DFT results

3C-silicon carbide, ε_biax = +4.5% in the (110) plane, all other strains zero / GFN1-xTB (tight binding) / theoretical smallest direct gap 3.475 eV; vs experiment: unstrained SiC (3C, F-43m): smallest direct gap = 6.0 eV (298 K)
rock-salt RbH (Fm-3m) / HSE06@PBE / theoretical smallest direct gap 3.825 eV; vs experiment: optical gap = 4.91 eV (at an unstated temperature, by optical transmission)
YNaSe2 (#166), under biaxial strain of -0.8% in the (0001) plane / revPBE / theoretical smallest direct gap 2.813 eV
Au3CsTe2 (#164) / HSE06@PBE / theoretical smallest direct gap 2.951 eV
GaYScN3 (#156), at the lattice parameters of ScInGaN3 / HSE06 / theoretical smallest direct gap 2.832 eV
HfSiC2 (R3m) / HSE06@PBE / theoretical smallest direct gap 2.151 eV
zinc blende cadmium telluride, uniaxial strain ∥ [001]: -1.5% / PBE0@PBE / theoretical smallest direct gap 2.124 eV; vs experiment: unstrained CdTe (zinc blende, F-43m): band gap = 1.47 eV (298 K)
GeSi3 (#156) / GW (G0W0@PBE) / theoretical smallest direct gap 1.218 eV